Calculated properties

| compound | symmetry | case | theory | calculated band gap [eV] | experimental value |
|---|---|---|---|---|---|
| GdAgOSe | I41md | - | PBEsol | 0.67 | - |
| ordered AlTe0.25Se0.25S0.5 | R3m, no. 160 | - | PBE+D4 | 0.32 | - |
| Fe4O12TeW | Cmmm, no. 65 | lattice fixed to that of Fe4TeSeO12 | PBEsol | 0.00 | - |
| Cu3LiO2 | R-3m, no. 166 | - | PBE+U | 1.47 | - |
| ClTeY | P63mc, no. 186 | - | LDA | 1.27 | - |
| Sb2Se2SnTe2 | - | two-dimensional crystal, uniaxial strain εxx = +0.8%, x ∥ shortest lattice vector | RPBE | 0.23 | - |
| BiYO2Te | I4mm | - | GW (G0W0@PBEsol) | 1.52 | - |
| B2NSb | P-4m2, no. 115 | - | PW91 | 0.00 | - |
| KO6TiZr2 | Amm2, no. 38 | - | PBEsol | 0.00 | - |
| ordered Mg0.5Cd0.5HfO3 | R3, no. 146 | - | PBE0@PBE | 6.02 | - |
| AuCd-type IrMo | - | - | TPSS | 0.00 | band gap = 0 eV (a metal, no gap) |
| lead metasilicate | Pm-3m, no. 221 | +4.5% shear, axes [001] and [110] | LDA | 1.74 | - |
| InAlSb2 | F-43m | - | PBE | 0.51 | - |
| 1T-FeCl2 | P-3m1 | - | LDA | 0.00 | - |
| AlAs4BGa2 | Pm, no. 6 | +1.5% uniaxial strain parallel to [100] | PBE+D3(BJ) | 0.51 | - |
| zinc blende Si0.5Ge0.5 | - | (001)-plane biaxial strain: -0.8% | HSE06@PBE | 0.99 | Si0.5Ge0.5 (alloy, amorphous): optical gap = 1.43 eV (film, hydrogenated a-Si,Ge:H, about 50 at.% Ge, magnetron sputtered, Tauc plot) |
| F6Rb2Th | P-62m, no. 189 | lattice fixed to that of K2ThF6 | LDA | 6.81 | - |
| ZrMo3N4 | Cmmm | - | revPBE | 0.00 | - |
| CMg2Na2Se | Pmm2, no. 25 | - | PW91 | 0.00 | - |
| ordered Hf0.75Zr0.25O2 | P-4m2, no. 115 | (100)-plane biaxial strain: +0.8% | BLYP | 4.37 | - |
| wurtzite magnesium sulfide | - | - | GW (G0W0@PBE) | 5.11 | - |
| 2H-tungsten disulfide | - | external pressure of 0.5 GPa | GFN1-xTB (tight binding) | 1.82 | WS2 (P63/mmc) at ambient pressure: band gap = 1.35 eV (indirect) |
| HfN2VW2 | P4mm, no. 99 | external pressure of 2 GPa | LDA | 0.00 | - |
| diamond-cubic silicon | - | external pressure of 1.5 GPa | PBEsol+SOC | 0.39 | Si (diamond cubic, Fd-3m) at ambient pressure: band gap = 1.17 eV (0 K, literature experimental gap versus temperature) |
| S2SeZn3 | P3m1, no. 156 | (0001)-plane biaxial strain: +2.4% | HSE06@PBE | 2.50 | - |
| cadmium sulfide | P63mc, no. 186 | lattice fixed to that of CdSe | LDA | 0.64 | unstrained CdS (wurtzite, P63mc): band gap = 2.42 eV (at Γ) |
| Co2NiP2Rh | P-62m, no. 189 | - | LDA | 0.00 | - |
| Bi6Se5Te | P3m1, no. 156 | - | optB88-vdW | 0.00 | - |
| ScCd4 | I4/m | -2% uniaxial strain along [001] | PBEsol | 0.00 | - |
| GeSe3Zn2 | P3m1, no. 156 | - | LDA (VWN) | 0.80 | - |
| Sr2ZrSnO6 | P4/mmm | at 9 GPa | PBE0@PBE | 5.41 | - |
| Ba3SnTi2O9 | P4/mmm | - | r2SCAN | 2.10 | - |